First-principles data

Within DFT (PBEsol), Al7N2P3As2 (space group #44) (+2% axial strain in the [001] direction) (remark: doubtful: the gap is so narrow that the bands may be crossed or inverted) is found to have a theoretical VBM–CBM gap of 0.11 eV. Within PET-OMat-S (machine-learned potential), GeSnO4 (space group F-43m) is found to have a shear modulus (VRH average) of 17.42 GPa, a Young's modulus (Voigt–Reuss–Hill average) of 49.10 GPa, an elastic stiffness coefficient c11 of 101.6 GPa, an elastic stiffness coefficient c12 of 84.63 GPa, an elastic stiffness coefficient c44 of 28.10 GPa and a Poisson's ratio (Hill) of 0.409. indium gallium nitride (InGaN2) (space group #160) was studied in DFT (PBE), where its lowest ω_opt(Γ) (< 0 if imaginary) equals 103.0 1/cm. face-centered cubic thallium (+1.5% [001]/[110] shear strain) was studied in DFT (LDA), where its density of states within about 0.2 eV of the Fermi energy equals 0.515 states/eV per atom, its average v_F equals 11.99 10⁵ m/s, its strain energy per atom equals 0.223 meV atom⁻¹ and its shear stress τ equals 0.114 GPa. Within mBJ, Pb5SSe4 (space group Immm) (+1.2% uniaxial strain along [001]) is found to have a harmonic average of the effective mass of holes over crystal directions of 0.172 m0. ZrGeO4 (space group Cmmm) was studied in rigid-ion Morse (force field), where its shear modulus (VRH average) equals 135.2 GPa, its Young's modulus (Voigt–Reuss–Hill average) equals 348.5 GPa, its Poisson's ratio (Hill) equals 0.288, its aggregate compressional wave velocity V_P equals 8.932 km/s, its polycrystalline shear wave velocity equals 4.870 km/s and its Debye characteristic temperature from elastic data equals 725.9 K. Hf2Ti7 intermetallic (space group #38) (+1% axial strain in the [100] direction) was studied in DFT (LDA), where its volume equals 17.1 Å³/atom. AuInSn intermetallic (space group #38) was studied in PET-OMAD-S (machine-learned potential), where its bulk modulus equals 68 GPa. Ni7Au intermetallic (space group #123) was studied in SevenNet-l3i5 (machine-learned potential) (remark: without LO-TO splitting), where its highest optical phonon frequency at Γ equals 256 1/cm. Within DFT (r2SCAN), L10 CoPt (space group #123) (FM) is found to have a magnetic moment of 1.21 μ_B/atom. Experiment gives CoPt (P4/mmm) a net moment of 1.2 μB/atom. barium manganese antimonide (BaMnSb2) (space group #139) ((001) biaxial strain, ε = +2%) was studied in DFT (LDA), where its magnetic moment equals 0.00 μ_B/atom. Within DFT (PBEsol), Fe4PtNi3 intermetallic (space group #12) ((001) biaxial strain, ε = +1.5%) is found to have a magnetic moment of 1.66 μ_B/atom.